Calculated properties

Q: What does r2SCAN+rVV10 give for Ag2 Ba1 S2 (P-3m1)?
A: The G is 19 GPa and the Young's modulus (Y) is 52 GPa.

Task: estimate the r2SCAN meta-GGA result for Ga2 Pd5 (Pnma).
Answer: formation enthalpy -0.57 eV atom⁻¹

Q: What does r2SCAN meta-GGA give for Al1 Co2 Si1 (Fm-3m)?
A: The formation energy of the most stable exchange antisite pair is 0.07 eV.

Q: What does r2SCAN meta-GGA give for the (0001) surface of In3 N2 Y9 (P-3m1) (remark: on (0001), next to Y)?
A: The dissociation barrier of adsorbed H2 (r2SCAN) is 0.10 eV, the adsorption energy ΔE_ads of H2 dissociated into neighboring fragments, calculated with r2SCAN is -1.53 eV and the r2SCAN saddle-point energy for H2 dissociation is -0.08 eV.

Task: estimate the r2SCAN, with HSE06's ε∞ result for fresnoite-type K2V3O8.
Answer: static dielectric constant κ 8.5

Task: estimate the r2SCAN meta-GGA result for Ca1 O6 Ru2 (P-31m).
Answer: density 4.93 g/cm^3, energy relative to the most stable decomposition products -43 meV per atom and energy of cohesion 5.18 eV atom⁻¹

Q: What does r2SCAN meta-GGA give for FeGa2Al6 (P-62m)?
A: The G is 48 GPa and the Young's modulus (Y) is 123 GPa.

Q: What does r2SCAN meta-GGA give for the (111) surface of Mn1 Pd7 (Fm-3m) (remark: on the Pd side of (111), next to Pd)?
A: The dissociation barrier of adsorbed CH4 (r2SCAN) is 0.90 eV, the activation barrier E_a for dissociative adsorption of CH4(g) calculated with the r2SCAN functional is 0.796 eV, the adsorption energy ΔE_ads of CH4 dissociated into neighboring fragments, calculated with r2SCAN is 0.28 eV and the r2SCAN saddle-point energy for CH4 dissociation is 0.80 eV.

Q: What does r2SCAN meta-GGA give for Mg8 Sn1 (Cmcm)?
A: The formation enthalpy is -0.04 eV atom⁻¹.

Task: estimate the r2SCAN meta-GGA result for the (010) surface of Al1 Ga1 Se3 (Cc).
Answer: specific surface energy 0.44 J/m2

Task: estimate the r2SCAN meta-GGA result for MgRuB (Pnma) (remark: the magnetic order is undecided).
Answer: total magnetic moment per atom 0.03 Bohr magnetons per atom

Task: estimate the r2SCAN meta-GGA result for the (211) surface of N1 Sc1 Zr3 (Pm-3m).
Answer: specific surface energy 1.83 J/m2

Task: estimate the DFT (PBEsol) result for Zr6FeSn2 (P-62m).
Answer: incompressibility 117 GPa

Task: estimate the r2SCAN+rVV10 result for Se1 Te4 Zn5 (I-4).
Answer: density 5.65 g/cm^3, energy relative to the most stable decomposition products 8 meV per atom and energy of cohesion 2.68 eV atom⁻¹

Q: What does r2SCAN meta-GGA give for WC-type ZrSe?
A: The {0001} Wulff area fraction is 5.8 %.

Task: estimate the HSE06 hybrid DFT result for Ag1 Hg1 Se1 (C2/m).
Answer: theoretical minimum direct energy gap 1.69 eV and theoretical E_g^SOC 1.13 eV

Q: What does r2SCAN meta-GGA give for the (10-1) surface of C3 O2 Zr6 (C2/m) (slab: large)?
A: The r²SCAN adsorption energy of H is -0.71 eV.

Q: What does r2SCAN+rVV10 give for the (10-11) surface of Li1 S1 Sc1 Se1 (P3m1)?
A: The specific surface energy is 0.67 J/m2.

Q: What does NEVPT2 give for Mg1 S1 Se1 Zn1 (P3m1)?
A: The position of the ⁴A_2(⁴F) → ⁴T_1(⁴F) band of Co²⁺ is 0.775 eV and the ⁴T1(P) crystal-field transition energy of divalent cobalt is 2.33 eV.

Task: estimate the r2SCAN meta-GGA result for the (321) surface of Al4 Fe8 Tb1 (I4/mmm).
Answer: specific surface energy 2.01 J/m2

Q: What does r2SCAN meta-GGA give for Ba1 Ge3 O4 (P-62c)?
A: The density is 5.12 g/cm^3, the energy relative to the most stable decomposition products is 110 meV per atom and the energy of cohesion is 4.93 eV atom⁻¹.

Task: estimate the the study of a defect (r2SCAN, against HSE06's band edges) result for Ga substituting for Si in 2H-SiC (P63mc).
Answer: defect formation enthalpy at mid-gap E_F under the growth conditions most favourable to the defect 1.12 eV

Q: What does RPBE give for N4 O1 Ti8 (P-4m2)?
A: The DFT-RPBE adsorption energy E_ads of H is -0.73 eV.

Task: estimate the r2SCAN meta-GGA result for the (101) surface of Ca2 Hg1 S4 Zn1 (I-42m).
Answer: ionization energy 5.75 eV

Q: What does r2SCAN+rVV10 give for ilmenite-type MgTiO3?
A: The V/N is 10.1 Å^3/atom.
Experiment gives it a volume of 10.25 Å³/atom (diffraction).

Task: estimate the G0W0 with the Bethe-Salpeter equation (from r2SCAN) result for Al1 Li1 Mo2 O8 (P-1).
Answer: theoretical optical gap E_opt from G_0W_0 plus the Bethe-Salpeter equation 4.11 eV, energy of the lowest-lying direct excitonic state at the G₀W₀+BSE level 4.14 eV and theoretical binding energy of the exciton associated with the optical gap 1.96 eV

Task: estimate the r2SCAN meta-GGA result for CuBe2InS4 (I-42m) (remark: no self-trapped carrier was found).
Answer: self-trapping energy for holes 0.00 eV

Task: estimate the r2SCAN meta-GGA result for the (20-21) surface of Hf6 Ti1 Zr1 (P-6m2).
Answer: specific surface energy 1.93 J/m2

Q: What does r2SCAN, harmonic give for In1 Ni2 Sc2 (P4/mbm)?
A: The min. optical phonon freq. at Γ (DFT-r2SCAN, neg. if imag.) is 93 cm^-1, the r2SCAN wavenumber of the highest optical mode at Γ excluding the non-analytical term is 238 cm^-1, the lowest r2SCAN phonon frequency at zone-boundary points q = G/2 (negative if imaginary) is 43 cm^-1, the r2SCAN imaginary soft-mode frequency (most negative value, 0 if none) is 0 cm^-1, the upper limit of the r2SCAN phonon spectrum is 249 cm^-1 and the avg. phonon freq. (DFT, r2SCAN) is 152 cm^-1.

Q: What does r2SCAN meta-GGA give for Ca2 K2 O7 Si2 (P63/mcm)?
A: The theoretical E_g is 3.50 eV.

Q: What does r2SCAN meta-GGA give for a dilute Re impurity in C5 Mo1 Ti4 (R-3m)?
A: The enthalpy of solution of Re is 0.35 eV, the E_sol(Re) at the solubility limit is 0.48 eV and the Re solute misfit volume ΔV is -1.6 Å3.

Q: What does r2SCAN meta-GGA give for an interstitial O atom in Cr1 P2 (C2/m)?
A: The O binding energy (one added atom) is -0.35 eV, the excess volume of the cell with one added O atom over the pristine cell is 11.9 Å3 and the total magnetic moment of the cell with one extra O atom relative to the pristine cell is 0.78 μB.